When a sheet of ScSeCl is calculated with LDA, the valence band maximum below the vacuum level is 6.32 eV.
In the lab, SnSe (orthorhombic (GeS-type, Pnma)) shows an ionisation energy of 4.92 eV ((100) face, XPS secondary cut-off). We ran HSE06 on the (110) surface of SnSe (I4/mmm) (6.0 Å film) and found that its valence band maximum below the vacuum level is 4.44 eV.
We ran HISS on the (001) surface of NaSnF2Cl (P21/m) (7.7 Å film) and found that its valence band maximum below the vacuum level is 6.94 eV.
We ran HISS on a (110) film of Cr2Mg2O7 (~15 Å thick, indexed on the ordered crystal's axes, outermost O replaced by Se) (remark: doubtful) and found that its valence band maximum below the vacuum level is 6.15 eV.
When neutral vanadium on the P site in a sheet of VPO5 (28 atoms per supercell) is calculated with PBEsol+U, the valence band maximum below the vacuum level is 7.68 eV.
We ran SG4 on a (010)-oriented CuLaSrSe3 surface (P21/m) (8.2 Å slab) and found that its valence band maximum below the vacuum level is 4.43 eV.
We ran HSE06 on a sheet of PtTeCl2 (P-1) (2 ML) and found that its valence band maximum below the vacuum level is 7.51 eV.
We ran SG4 on a sheet of Sn3Nb2S7Se3 (Cm) (2 ML) and found that its valence band maximum below the vacuum level is 5.43 eV.
When a (110)-oriented Al2GeSe surface (I-42d) (10.1 Å slab) is calculated with SOGGA, the valence band maximum below the vacuum level is 4.94 eV.
When a (110)-oriented VCsCl6 surface (F-43m) (10.6 Å slab) is calculated with HISS, the valence band maximum below the vacuum level is 8.52 eV.
When a (010)-oriented MoSnIn2O8 surface (Cmmm) (10.4 Å slab) is calculated with HSE12, the valence band maximum below the vacuum level is 8.33 eV.
When a sheet of P (P-3m1) (2 ML) is calculated with LDA, the valence band maximum below the vacuum level is 5.71 eV.